DFT results

With PBEsol, we obtain for a sheet of Zn2PI (on the lattice of Zn2PBr) a computed smallest direct gap of 1.153 eV.
Calculations on barium bismuth niobium oxide (Ba<sub>2</sub>BiNbO<sub>6</sub>) (#225) with PBE yield a computed smallest direct gap of 2.221 eV. Measurements on Ba2BiNbO6 (double perovskite, R-3) find a smallest direct gap of 3.24 eV (film, UV-vis transmission and reflection).
With PBE0@PBE, we obtain for Ga5AlP3As3 (Pm) (+2.4% biaxial strain in the (010) plane) a computed smallest direct gap of 1.944 eV.
With r2SCAN, we obtain for potassium lithium telluride (KLiTe<sub>2</sub>) (#194) (at 3 GPa) (remark: doubtful: the gap is so narrow that the bands may be crossed or inverted) a computed smallest direct gap of 0.081 eV.